DFT results

With PET-MAD-S 1.6 (machine-learned potential), we obtain for Hg2MgSeTe2 in Cm a V/N of 32.8 Å^3/atom.
Calculations on FeCaPN in P4/nmm with r2SCAN yield a V/N of 13.3 Å^3/atom.
Calculations on Co4ZrHf2Si4 in Immm with PBEsol yield a V/N of 13.6 Å^3/atom.
With PBEsol, we obtain for rock-salt PbTe in Fm-3m a V/N of 33.4 Å^3/atom. As measured, PbTe (Fm-3m) has a volume of 33.73 Å³/atom (diffraction).
With TM, we obtain for VYSe4 in I4_1/a a V/N of 24.7 Å^3/atom.
Calculations on alpha-cristobalite germanium(IV) oxide with HSE06 yield a V/N of 15.6 Å^3/atom. Measurements on GeO2 (P42/mnm) find a volume of 9.26 Å³/atom (diffraction).
Calculations on PbSnTe2 in Amm2 with rev-vdW-DF2 yield a V/N of 32.9 Å^3/atom.
Calculations on Al2In2AsSb3 in P1 with PBEsol yield a V/N of 30.0 Å^3/atom.
Calculations on Zn6Rh3Ta2Hf in Cmm2 with PET-MAD-S 1.6 (machine-learned potential) yield a V/N of 15.1 Å^3/atom.
Calculations on strontium acetylide in C2/m with PET-OMat-S (machine-learned potential) yield a V/N of 19.5 Å^3/atom. As measured, SrC2 (I4/mmm) has a volume of 19.09 Å³/atom (diffraction).
Calculations on Bi2HgRb2Cs2 in R-3m with r2SCAN+D3(BJ)-ATM yield a V/N of 53.9 Å^3/atom.
With PBEsol, we obtain for Sc8P2As2Bi3Sb in C2/m a V/N of 22.2 Å^3/atom.
With r2SCAN, we obtain for Ta4Li3CsS12 in Im-3 a V/N of 19.9 Å^3/atom.
Calculations on RbK2Tl3I6 in C2/m with PET-OMAD-S (machine-learned potential) yield a V/N of 42.8 Å^3/atom.
Calculations on Pb7MgSe7S in Cm with PET-OMAD-S (machine-learned potential) yield a V/N of 27.1 Å^3/atom.
With PET-MAD-S 1.6 (machine-learned potential), we obtain for ordered PbSe0.375Te0.625 in P2/m a V/N of 33.1 Å^3/atom.
Calculations on Hf3WSc3N8 in R-3m with PBEsol yield a V/N of 11.6 Å^3/atom.
With MS-B86bl, we obtain for NbTaSr2N2O4 in I4 a V/N of 13.7 Å^3/atom.
With PET-OMat-S (machine-learned potential), we obtain for In2Ag2Au in Fmm2 a V/N of 20.7 Å^3/atom.
Calculations on lanthanum lutetium oxide in C2/m with r2SCAN+D4 yield a V/N of 14.6 Å^3/atom.
With PET-OMat-S (machine-learned potential), we obtain for Cu2Ni2Co in C2 a V/N of 11.1 Å^3/atom.
Calculations on Zr2Ge in P4/nmm with BEEF-vdW yield a V/N of 20.3 Å^3/atom.
Calculations on Mg4ZnIn5 in P4/mmm with PET-OMat-S (machine-learned potential) (remark: doubtful: it relaxed to a cell whose proportions differ from the given one's by over 8%) yield a V/N of 23.2 Å^3/atom.
Calculations on Cd2SrBaSb2Br2 in P2/m with PBEsol yield a V/N of 32.6 Å^3/atom.